Task: estimate the GGA-PBE result for In2AsPO8 [C2].
Answer: ΔH$_f$ -1.58 eV per atom

Q: What does LDA give for LiAgTa2O6 [R3]?
A: The calculated minimum direct band gap is 2.267 eV.

Task: estimate the GGA-PBEsol result for monoclinic YLuSi$_2$O$_7$ [C2] (remark: without LO-TO splitting).
Answer: highest phonon wavenumber at q = 0 (without LO–TO splitting) 1062 cm-1

Task: estimate the GGA-PBE result for trigonal europium mercury tin sulfide Eu$_4$HgSnS$_6$ [P-3m1].
Answer: ΔH$_f$ -1.50 eV per atom

Task: estimate the r²SCAN result for rhombohedral silver antimony telluride (remark: doubtful).
Answer: mean magnitude of the group velocity on the Fermi surface 5.997 10⁵ m/s

Q: What does r²SCAN give for orthorhombic NiB (nickel monoboride) [Pnma]?
A: The average volume per atom is 7.9 Å³/atom.
In experiments on NiB (Cmcm), the volume is 8.02 Å³/atom (diffraction).

Task: estimate the GGA-PBEsol result for hexagonal tantalum silicide TaSi [P6$_3$/mmc] (P = 4.5 GPa) (remark: doubtful).
Answer: mean magnitude of the group velocity on the Fermi surface 3.947 10⁵ m/s

Q: What does PET-OMat-S (machine-learned potential) give for hexagonal intermetallic K$_3$Ag$_3$Bi$_2$ [P-6m2]?
A: The min. optical phonon freq. at Γ (imag. as negative) is -65.79 cm-1.

Task: estimate the GGA-PBEsol result for rhombohedral zirconium niobium carbide Zr$_3$NbC$_4$ [R-3m] (biaxially strained by -2% in the (0001) plane).
Answer: average volume per atom 11.9 Å³/atom

Q: What does GGA-PBEsol give for 4H-silicon carbide [P6$_3$mc] (P63mc starting geometry)?
A: The B$_0$ is 222 GPa.
When SiC (P63mc) is measured, the bulk modulus is 220 GPa (4H, 300 K).

Q: What does GGA-PBEsol give for monoclinic chromium zirconium molybdenum nitride Cr$_4$ZrMo$_3$N$_8$ [Cm] (-3.6% [010] uniaxial strain)?
A: The N(E) within ~0.4 eV of E$_F$ is 0.543 states/eV per atom, the ΔE vs. the undeformed cell is 18.12 meV per atom and the σ$_{uniaxial}$ (tensile > 0) is -17.69 GPa.

Task: estimate the GGA-PBE result for LiInOTe [Pmm2] (-1.5% biaxial strain in the (001) plane) (remark: without LO-TO splitting).
Answer: highest phonon wavenumber at q = 0 (without LO–TO splitting) 401 cm-1

Q: What does HSE give for WMoO6 [P4mm]?
A: The calculated band gap E$_g$ is 1.20 eV.

Task: estimate the r²SCAN result for tetragonal CsPbICl$_2$ [P4/mmm].
Answer: cell length a 5.696 Å, c-axis length 6.372 Å, theoretical density 4.320 g/cc and average nearest-neighbour interatomic distance 3.152 Å

Q: What does LDA+U give for monoclinic CSi$_2$O$_6$ [C2]?
A: The harmonic average of the effective mass of holes over crystal directions is 2.774 m_0.

Q: What does PW91 give for orthorhombic TiSiO$_4$ (titanium orthosilicate) [Cmmm]?
A: The min. optical phonon freq. at Γ (imag. as negative) is 52.94 cm-1.

Task: estimate the GGA-PBEsol result for monoclinic tantalum vanadium sulfide TaVS$_5$ [Pm] (P = 3 GPa).
Answer: largest S–ligand distance in the first coordination shell 2.371 Å and dilatation ΔV/V -5.657 %

Q: What does GGA-PBEsol give for rhombohedral MgSnO$_3$ (magnesium metastannate) [R32] (-1.2% [11-20] uniaxial strain)?
A: The average volume per atom is 11.3 Å³/atom.

Task: estimate the GGA-PBEsol result for Sc3GaO6 [R3].
Answer: theoretical density 4.494 g/cc, average nearest-neighbour interatomic distance 2.009 Å, cell length a 5.245 Å, c-axis length 13.99 Å and average distance from the Sc site to its 6 nearest neighbors 2.119 Å

Q: What does PET-OMAD-S (machine-learned potential) give for orthorhombic yttrium scandium indium nitride YSc$_2$InN$_4$ [Cmme]?
A: The ΔH$_f$ is -1.42 eV per atom.

Task: estimate the MACE-MPA-0 (machine-learned potential) result for monoclinic tantalum niobium chromium carbide Ta$_4$NbCr$_3$C$_4$ [Pm].
Answer: average volume per atom 12.5 Å³/atom

Q: What does rigid-ion Morse (force field) give for β-cuprous aluminate (biaxially strained by +2% in the (010) plane) (remark: doubtful: it relaxed to a cell whose proportions differ from the given one's by over 8%)?
A: The ΔE vs. the undeformed cell is 4.649 meV per atom and the mean biaxial stress (tension positive) is 4.252 GPa.

Task: estimate the GGA-PBEsol result for monoclinic CsRbGe$_2$Br$_6$ [Pm] (remark: doubtful).
Answer: harmonic average of the effective mass of holes over crystal directions 1.512 m_0

Task: estimate the HSE06@PBE result for monoclinic Ge$_2$InSbTe$_5$ [Cm] (biaxially strained by +4.5% in the (100) plane).
Answer: calculated band gap E$_g$ 0.45 eV

Task: estimate the LDA result for hexagonal NaNbSeS [P-6m2] (-0.75% [0001] uniaxial strain).
Answer: harmonic average of the effective mass of holes over crystal directions 0.644 m_0, ΔE vs. the undeformed cell 0.482 meV per atom and σ$_{uniaxial}$ (tensile > 0) -0.909 GPa

Q: What does GGA-PBEsol give for orthorhombic PbZrO$_3$ (PZO) [Pnma] (+1% [010] uniaxial strain)?
A: The ΔE vs. the undeformed cell is 0.671 meV per atom and the σ$_{uniaxial}$ (tensile > 0) is 1.809 GPa.

Task: estimate the r²SCAN result for Heusler LuCu$_2$In [Fm-3m] (remark: doubtful: it includes the strain energy of another functional's geometry).
Answer: ΔH$_f$ -0.36 eV per atom

Q: What does HSE06@PBE give for a two-dimensional crystal of ZrNBr (zirconium nitride bromide) (-1% in-plane biaxial strain)?
A: The calculated minimum direct band gap is 3.254 eV.

Q: What does CHGNet 0.3.0 (machine-learned potential) give for a two-dimensional crystal of TaTe$_2$ (tantalum ditelluride) (+1.5% in-plane biaxial strain)?
A: The ΔE vs. the undeformed cell is 1.699 meV per atom and the mean in-plane stress (σ$_{xx}$ + σ$_{yy}$)/2 (negative in compression) is 0.307 N/m.

Q: What does GGA-PBEsol give for tetragonal Ge$_5$SiN$_8$ [I-4]?
A: The Voigt–Reuss–Hill shear modulus is 107.5 GPa, the Young's modulus (Voigt–Reuss–Hill average) is 274.4 GPa, the C$_{11}$ is 283.4 GPa, the C$_{12}$ is 164.8 GPa and the C$_{13}$ is 164.1 GPa.

Task: estimate the GGA-PBEsol result for tetragonal Al$_2$TeSe [P4/mmm] (remark: doubtful).
Answer: N(E) within ~0.2 eV of E$_F$ 0.495 states/eV per atom and mean magnitude of the group velocity on the Fermi surface 7.875 10⁵ m/s

Task: estimate the LDA result for tetragonal silver manganese tin sulfide Ag$_2$MnSnS$_4$ [I-42m] (biaxially strained by +2% in the (001) plane) (remark: doubtful).
Answer: N(E) within ~0.2 eV of E$_F$ 0.150 states/eV per atom and spin polarization near the Fermi level 24.05 %